DFT-PBEsol predicts that Mg2ZrTiO6 [R3] has a calculated electronic band gap of 3.5 eV.
MS1 gives TiNb [Pmmn] a calculated electronic band gap of 0.0 eV.
DFT-HSE06 predicts that tetragonal Sc₅HfAg₄ [P4/mmm, no. 123] has a calculated electronic band gap of 0.0 eV.
DSH predicts that trigonal BaZnO₂ [P3₁21, no. 152] has a calculated electronic band gap of 5.1 eV.
DFT-r2SCAN gives hexagonal Nb₄Ga₃ [P6/mmm, no. 191] (-0.5% uniaxial strain along [1-100]) a calculated electronic band gap of 0.0 eV.
DFT (LDA) predicts that TlSe-type InGaSe2 [I4/mcm] (+2.4% uniaxial strain along [110]) has a calculated electronic band gap of 0.0 eV.
r2SCANh predicts that stishovite (SiO₂) [P4₂/mnm, no. 136] has a calculated electronic band gap of 7.3 eV. Experimentally, it has an optical gap of 8.75 eV (single crystal, 290 K, optical absorption threshold).
HISS predicts that CoPdAu2In [P3m1] (+1% uniaxial strain along [0001]) has a calculated electronic band gap of 0.0 eV.